DFT results

Mg3IrCu2 [P-3m1, trigonal] | r2SCAN | formation energy: -0.19 eV per atom
Ti4TaNbP2 [Amm2, orthorhombic] | MACE-MPA-0 (machine-learned potential) | formation energy: -0.80 eV per atom
Mo2Si5C7 [R3m] | LDA (remark: doubtful: it includes the strain energy of another functional's geometry) | formation energy: 0.00 eV per atom
MgBeCd2Te4 [Cm, monoclinic] | r2SCAN | formation energy: -0.62 eV per atom
Hf2Ru6C [Fm-3m, cubic] | HSE06 (remark: doubtful: it includes the strain energy of another functional's geometry) | formation energy: -0.47 eV per atom
La3NiSi3 [Imm2, orthorhombic] | r2SCAN | formation energy: -0.77 eV per atom
NiSe (nickel(II) selenide) [P4_2/mnm, tetragonal] | r2SCAN | formation energy: -0.29 eV per atom [lab value: NiSe (phase not stated): formation enthalpy = -74.893 kJ/mol]
CoNi2Sn4 [R-3m, rhombohedral] | HSE06 | formation energy: -0.05 eV per atom
TaNb4Se4 [I4/m, tetragonal] | PBEsol | formation energy: -0.75 eV per atom
cubic titanium(IV) sulfide | r2SCAN | formation energy: -1.50 eV per atom [lab value: TiS2 (P-3m1): formation enthalpy = -407 kJ/mol, or -1.406 eV/atom (powder, thermochemical tables of Kubaschewski et al.)]
Ba2SrMg [P4mm, tetragonal] | r2SCAN+SOC (remark: doubtful: it includes the strain energy of another functional's geometry) | formation energy: -0.01 eV per atom
WNi3Pt3Cu5 [Cm, monoclinic] | r2SCAN | formation energy: -0.09 eV per atom
Pb3Sn3Te2Se4 [Cm, monoclinic] | r2SCAN (remark: doubtful: it includes the strain energy of another functional's geometry) | formation energy: -0.47 eV per atom
Sb4Se3Te3 [Immm, orthorhombic] | r2SCAN+rVV10 (remark: doubtful: it includes the strain energy of another functional's geometry) | formation energy: 0.00 eV per atom
Co2NiTe6 [P-31m, trigonal], two-dimensional (2D) nanosheet, thickness 1 layer | HSE06 (remark: doubtful: it includes the strain energy of another functional's geometry) | formation energy: -0.17 eV per atom
In8TeS2Se5 [Pm], sheet, 1 layer | rVV10 | formation energy: -0.41 eV per atom